Calculated properties

We ran GGA-PBEsol on Ti2Ta2W2C3 [C2/m] and found that its V/N is 12.8 Å3/atom.
When Ga3Fe5 [Cmmm, #65] is calculated with rMS-RPBEl, the DOS within ~0.2 eV of EF is 0.748 states/eV per atom, the spin polarization around the Fermi energy is -37.90 % and the maximum local spin moment is 2.483 Bohr magnetons.
We ran r²SCAN+SOC on IrCu5 [R32] (-2.25% biaxial strain in the (10-10) plane) and found that its DOS within ~0.2 eV of EF is 0.467 states/eV per atom, its strain energy is 9.468 meV atom⁻¹ and its average in-plane stress (σxx + σyy)/2 (tensile > 0) is -5.271 GPa.
We ran LDA on C6H18B3Cl6N3Pb3 [R3c, #161] and found that its CBM effective mass is 0.86 mₑ.
We ran HSE on Ga2Au2Ce [I4/mmm, #139] and found that its DOS within ~0.2 eV of EF is 0.388 states/eV per atom, its spin polarization around the Fermi energy is -1.17 % and its maximum local spin moment is 0.976 Bohr magnetons.
We ran LDA on Ir4MnLa2As3 [P-4m2, #115] (remark: not the ground state) and found that its magnetic moment per atom is 0.19 μ_B/atom.
We ran r²SCAN-L on GaPt5As [P4/mmm, #123] (remark: doubtful: it includes the strain energy of another functional's geometry) and found that its formation energy per atom is -0.32 eV atom⁻¹.
When RbCuGaF6 [P312] is calculated with GGA-PBEsol, the V/N is 16.3 Å3/atom.
We ran r²SCAN+rVV10 on AlZnAgSc [F-43m, #216] and found that its V/N is 16.7 Å3/atom.
We ran r²SCAN on GdSiO [C2/m, #12] and found that its theoretical Eg is 0.73 eV.
When CoSe2 [C2/m] (at 6 GPa) is calculated with PBEsol+DMFT, the long-time d-shell moment in the paramagnet (maximum over sites) is 0.201 Bohr magnetons, the largest instantaneous d-shell magnetic moment is 1.372 Bohr magnetons and the quasiparticle mass renormalisation is 1.310.
In experiments on C6H4Br2O2Se (Pc) at ambient pressure, the volume is 13.96 Å³/atom (120 K, diffraction). We ran r²SCAN+D3(BJ)-ATM on C6H4Br2O2Se [Pc, #7] (under 1 GPa) and found that its V/N is 13.0 Å3/atom.
When Sn3S3Se2Te [P3m1, #156] (under biaxial strain of +1.6% in the (0001) plane, other dimensions fixed) is calculated with r²SCAN+D3(BJ), the strain energy is 5.496 meV atom⁻¹ and the average in-plane stress (σxx + σyy)/2 (tensile > 0) is 2.070 GPa.
When Zr2IrNi [Amm2] is calculated with r²SCAN, the formation energy per atom is -0.74 eV atom⁻¹.
We ran SevenNet-0 (machine-learned potential) on Zr2PtSe3Te2S [Cm, #8] (remark: doubtful: it includes the strain energy of another functional's geometry) and found that its formation energy per atom is -0.92 eV atom⁻¹.
When PtNi2Ga [I-4m2] is calculated with MACE-MPA-0 (machine-learned potential), the V/N is 12.8 Å3/atom.